PBE0 predicts that KNb3O8 (No. 63) has a volume of 15.2 Å³/atom. Experimentally, it has a volume of 14.91 Å³/atom (diffraction).

vdW-DF-cx gives spinel CdIn2O4 (Fd-3m) a volume of 13.9 Å³/atom. Measurements on it find a volume of 13.75 Å³/atom (diffraction).

PBE gives Ba4B11O20F (No. 36) a volume of 12.6 Å³/atom. When it is measured, the volume is 12.04 Å³/atom (296 K, diffraction).

PBE gives Fe3Al (Fm-3m) a volume of 11.8 Å³/atom.

HSE06 gives OsO4 (No. 15) a volume of 20.9 Å³/atom. Experimentally, OsO4 (C2) has a volume of 16.43 Å³/atom (diffraction).

vdW-DF3-opt2 predicts that GaMo4S8 (No. 216) has a volume of 17.7 Å³/atom. Measurements on GaMo4S8 (F-43m) find a volume of 17.77 Å³/atom (diffraction).

r²SCAN predicts that Bi2Ge3O9 (No. 176) has a volume of 15.0 Å³/atom. As measured, it has a volume of 14.86 Å³/atom (diffraction).

PBE+D3 predicts that Fe2VSn (Fm-3m) has a volume of 13.1 Å³/atom. In experiments on Fe2VSn (Fm-3m), the volume is 13.23 Å³/atom (diffraction).

revTPSS predicts that Ni3Ti-type HfPd3 has a volume of 15.5 Å³/atom. In experiments on it, the volume is 15.57 Å³/atom (diffraction).

LDA gives Ba2YCu4O8 (No. 65) a volume of 12.7 Å³/atom. Experimentally, it has a volume of 13.49 Å³/atom (295 K, diffraction).

vdW-DF3-opt2 predicts that rock-salt VN has a volume of 8.6 Å³/atom. In experiments on VN (Fm-3m), the volume is 8.79 Å³/atom (diffraction).

PET-OMat (a learned potential that was trained on PBE), at its own relaxed structure and not DFT's gives LaCu2 (P6/mmm) a volume of 20.7 Å³/atom. In experiments on it, the volume is 20.81 Å³/atom (diffraction).

revTPSS gives CsCl-type MgAg a volume of 17.8 Å³/atom. In experiments on it, the volume is 17.64 Å³/atom (diffraction).

HSE06 predicts that EuBiW2O9 (No. 62) has a volume of 14.1 Å³/atom. When it is measured, the volume is 13.99 Å³/atom (293 K, diffraction).

r2SCAN+D3 predicts that Bi2Ga4O9 (Pbam) has a volume of 12.9 Å³/atom. When it is measured, the volume is 13.00 Å³/atom (diffraction).

HSE06+D3 predicts that Magnéli phase V5O9 has a volume of 9.9 Å³/atom. In the lab, it shows a volume of 10.00 Å³/atom (diffraction).